First-principles data

Cs3CoF6 in Fm-3m was studied in r²SCAN (remark: not the ground state), where its net moment equals 0.40 μB/atom.

2H-GaSb (-1% [11-20] uniaxial strain) was studied in SevenNet-0 (machine-learned potential), where its volume equals 29.9 Å³/atom.

Within MACE-MPA-0 (machine-learned potential), Al6 Ga1 N8 Y1 in C2/m is found to have an energy of formation of -1.00 eV/atom.

zinc blende GaAs (+2% [110] uniaxial strain) was studied in GGA-PBE, where its volume equals 24.3 Å³/atom. Measurements on unstrained GaAs (F-43m) find a volume of 22.59 Å³/atom (diffraction).

Within mBJ, YScIn2N4 in P-1 is found to have a mean electron mass of 0.21 m_e.

Pd1 Pt1 Si4 Ti2 in Pm was studied in rev-vdW-DF2, where its density of states within about 0.2 eV of the Fermi level equals 0.421 states/eV per atom.

Al1 Ga1 In1 P3 in P3m1 was studied in GFN1-xTB (tight binding), where its elastic constant C44 equals 28.58 GPa, its Poisson's ratio (Hill average) equals 0.303, its Vickers hardness (empirical estimate) equals 4.889 GPa, its longitudinal speed of sound in a polycrystal equals 5.602 km/s, its transverse speed of sound in a polycrystal equals 2.980 km/s and its elastic Debye temperature equals 348.0 K.

Bi1 Li2 Nb1 O6 in R-3 (-2% equibiaxial strain in (11-20)) was studied in PET-MAD-S 1.6 (machine-learned potential), where its energy relative to the unstrained cell equals 8.224 meV/atom and its mean in-plane stress, positive in tension equals -6.037 GPa.